Calculated properties

Sc$_{2}$AuGe$_{3}$ (P3m1) was studied in PET-MAD-S 1.6 (machine-learned potential), where its energy of formation equals -0.50 eV per atom.

WOBrCl$_{3}$ (P1) was studied in rev-vdW-DF2, where its energy of formation equals -1.31 eV per atom.

Within RPA@r²SCAN, TiTe (P-6m2) is found to have an energy of formation of -0.74 eV per atom.

Within r²SCAN+D3(BJ), AlSbSe$_{4}$ (P2/m) is found to have an energy of formation of -0.47 eV per atom.

Mg5Zn (Pmma) was studied in hybrid DFT (HSE06), where its energy of formation equals -0.01 eV per atom.

Within SevenNet-0 (machine-learned potential), Ba$_{2}$CaTaS$_{6}$ (C2/m) is found to have an energy of formation of -1.59 eV per atom.

Mg$_{4}$Cd$_{3}$Se$_{5}$Te$_{2}$ (R3m) was studied in MS-PBEl (remark: doubtful: it includes the strain energy of another functional's geometry), where its energy of formation equals -0.80 eV per atom.

Within DFT (r2SCAN), Ta3Sn (Pm-3n) is found to have an energy of formation of -0.08 eV per atom.

Ti$_{5}$W$_{3}$C$_{2}$N$_{2}$ (C2) was studied in DFT (r2SCAN), where its energy of formation equals -0.77 eV per atom.

Mg$_{4}$S$_{2}$I$_{3}$Br (Cm) was studied in PBEsol+D3, where its energy of formation equals -1.69 eV per atom.

Within DFT (r2SCAN), SnZn$_{4}$SeTe$_{4}$ (I4/mmm) is found to have an energy of formation of -0.27 eV per atom.

Within AM05, KSrAs (P4/nmm) is found to have an energy of formation of -0.83 eV per atom.

Within DFT (PBEsol), NaHf$_{2}$N$_{3}$ (P-3m1) is found to have an energy of formation of -1.60 eV per atom.

Within PET-OMat-S (machine-learned potential), Cr$_{6}$NiPt (Pm-3) is found to have an energy of formation of 0.04 eV per atom.

Pb$_{5}$Se$_{7}$ (C2/m) was studied in DFT-LDA (remark: doubtful: it includes the strain energy of another functional's geometry), where its energy of formation equals -0.30 eV per atom.

Within LAK, NaKIn$_{2}$O$_{2}$ (Cm) (remark: doubtful: it includes the strain energy of another functional's geometry) is found to have an energy of formation of -1.32 eV per atom.

BaCdBiH (P4/nmm) was studied in SevenNet-l3i5 (machine-learned potential), where its energy of formation equals -0.54 eV per atom.

As measured, KNbO3 (orthorhombic perovskite, Amm2) has a formation enthalpy of -1336 kJ/mol (powder, 298 K, oxide melt solution calorimetry with thermochemical cycle). Within MACE-MPA-0 (machine-learned potential), rhombohedral KNbO3 (R3m) is found to have an energy of formation of -2.60 eV per atom.

Within hybrid DFT (HSE06), Ti$_{6}$RuPd (Pm-3) is found to have an energy of formation of -0.31 eV per atom.

Li2Ga2SiS6 (Cc) was studied in DFT-LDA (remark: doubtful: it includes the strain energy of another functional's geometry), where its energy of formation equals -1.00 eV per atom.

Within RPA@r²SCAN, Zr$_{4}$FeCo (I422) is found to have an energy of formation of -0.15 eV per atom.

YSiGe (P-6m2) (P-6m2 order with 100% unlike pairs) was studied in MS-PBEl (remark: doubtful: it includes the strain energy of another functional's geometry), where its energy of formation equals -0.45 eV per atom.

Ti$_{3}$Ga (Cmcm) was studied in DFT (r2SCAN), where its energy of formation equals -0.36 eV per atom.

CsSnH (P21/m) was studied in PET-OMat-S (machine-learned potential), where its energy of formation equals -0.23 eV per atom.